tetragonal Br₃Cl₃Cs₂Pb₂ (P4̄m2), ε_biax = -1% in the (001) plane / HSE06@PBE / calculated VBM–CBM gap 2.08 eV; vs measured: unstrained CsPbBr1.5Cl1.5 (alloy, Pnma): band gap 2.72 eV
tetragonal F₇GeTl₃ (P4/mbm), ε_biax = +1.6% in the (001) plane / r²SCAN / calculated VBM–CBM gap 3.95 eV
ZrWN2 (P4/mmm) / r²SCAN+rVV10 / calculated VBM–CBM gap 0.00 eV
Sr3PbO (Pm-3m), on the lattice of Ba3PbO / PBE+D3 (remark: doubtful) / calculated VBM–CBM gap 0.00 eV
trigonal AlGa₂PSb₂ (P3m1) / HSE / calculated VBM–CBM gap 0.00 eV
hexagonal BrCdHO (P6₃mc), cell parameters taken from HCdOCl / GGA-PBEsol / calculated VBM–CBM gap 1.66 eV
orthorhombic MgSiP₂ (magnesium silicon phosphide) (Pna2₁) / GGA-PBE / calculated VBM–CBM gap 1.83 eV; vs measured: MgSiP2 (chalcopyrite, I-42d): band gap 2.03 eV
M'-yttrium tantalate, +2% (010) biaxial strain, out-of-plane dimension fixed / DFT-LDA / calculated VBM–CBM gap 3.92 eV; vs measured: YTaO4 (P2/c): optical gap 5.1 eV (at an unstated temperature, from absorption and luminescence, on a powder)
tetragonal BaHfO₆SrZr (P4/nmm) / optB88-vdW / calculated VBM–CBM gap 3.36 eV
tetragonal SiO₂ (silica) (I4₁/amd) / HSE06@PBE / calculated VBM–CBM gap 7.84 eV; vs measured: SiO2 (quartz, P3121): band gap 9.0 eV (approximate)
CdGeBr6, sheet / DFT-LDA / calculated VBM–CBM gap 1.41 eV
ZrTi2MoN4 (R3m), +1.12% shear strain between [0001] and [1-100] / r²SCAN / calculated VBM–CBM gap 0.00 eV
Ba2SrZr3O9 (Amm2), on the lattice of Ba2SrTi3O9 / GGA-PBEsol / calculated VBM–CBM gap 3.35 eV
trigonal AgI₂Rb (P3̄m1), at p = 3 GPa / GGA-PBE / calculated VBM–CBM gap 2.32 eV
trigonal MgSe₃Zn₂ (P3m1) / r²SCAN0 / calculated VBM–CBM gap 3.51 eV
orthorhombic magnesium germanium nitride / HSE06@PBE / calculated VBM–CBM gap 4.09 eV; vs measured: MgGeN2 (Pna21): band gap 4.28 eV (film, optical transmittance)